First-principles data

orthorhombic ordered In0.75Al0.25P0.5As0.5 (space group Cmm2) by evGW0@r²SCAN => calculated smallest direct gap 1.411 eV
rhombohedral InGa6P5As2 (space group R3m), -0.75% strain applied along the [11-20] axis by HSE06 => lowest optical phonon at the zone centre (negative if imaginary) 37.28 cm⁻¹
rhombohedral YNi2Zn (space group R-3m) by r²SCAN-L => density of states within about 0.2 eV of the Fermi level 0.591 states/eV per atom, mean Fermi velocity 4.020 10⁵ m/s
anatase (titanium dioxide), +0.8% strain applied along the [001] axis by GFN1-xTB (tight binding) => lowest optical phonon at the zone centre (negative if imaginary) -89.55 cm⁻¹
monoclinic Pd4Au (space group C2/m) by PET-OMat-S (machine-learned potential) => bulk modulus 156 GPa
HfPt2S3Se3 (space group P3m1) by r²SCAN+D3(BJ) => lowest optical phonon at the zone centre (negative if imaginary) 23.13 cm⁻¹
hexagonal Nb2Mo3N5 (space group P-6m2) by HSE12s => calculated band gap 0.00 eV
tetragonal NiRh2Ga3 (space group P4/mmm) by LDA => volume 12.7 Å³/atom
monoclinic Mg5ZnS2Te4 (space group Cm) by PET-OMat-S+D3(BJ) (machine-learned potential) => bulk modulus 44 GPa
tetragonal strontium metatantalate (SrTa2O6) (space group P4/mmm) by HSE06 => volume 13.6 Å³/atom; vs experiment: SrTa2O6 (Pnma): volume 13.12 Å³/atom (diffraction)
stannite Cu2HgSiTe4 (space group I-42m) by PET-OMAD-S (machine-learned potential) => volume 27.5 Å³/atom
trigonal SnSi5C6 (space group P3m1) by PBEsol => volume 11.2 Å³/atom
tetragonal AuCuGa2Se4 (space group I-42m) by PBEsol => elastic constant C44 30.54 GPa, highest zone-centre vibration of the computed cell 249.2 cm⁻¹, Poisson's ratio (Hill average) 0.352, longitudinal speed of sound in a polycrystal 3.883 km/s, transverse speed of sound in a polycrystal 1.855 km/s, elastic Debye temperature 219.0 K
rhombohedral ordered Ga0.5Al0.5N (space group R3m), (10-10) biaxial strain, ε = +1% by r²SCAN => lowest optical phonon at the zone centre (negative if imaginary) 116.6 cm⁻¹, mean electronic relative permittivity 4.845, long-wavelength refractive index (mean over directions) 2.201; vs experiment: Ga0.5Al0.5N (alloy, P63mc): electronic permittivity 4.4 (film, in the basal plane, infrared ellipsometry)
rhombohedral ordered Hg0.4Zn0.6S0.4Se0.6 (space group R3m), in the Cd2Zn3S2Se3 lattice by r²SCAN+rVV10 => calculated smallest direct gap 0.349 eV
tetragonal TiTaV2Ge2 (space group P4mm) by PBEsol => density of states within about 0.2 eV of the Fermi level 0.449 states/eV per atom, shear modulus (Hill average) 47.76 GPa, Young's modulus (Hill average) 132.0 GPa, elastic constant C11 221.7 GPa, elastic constant C12 218.2 GPa, elastic constant C13 108.9 GPa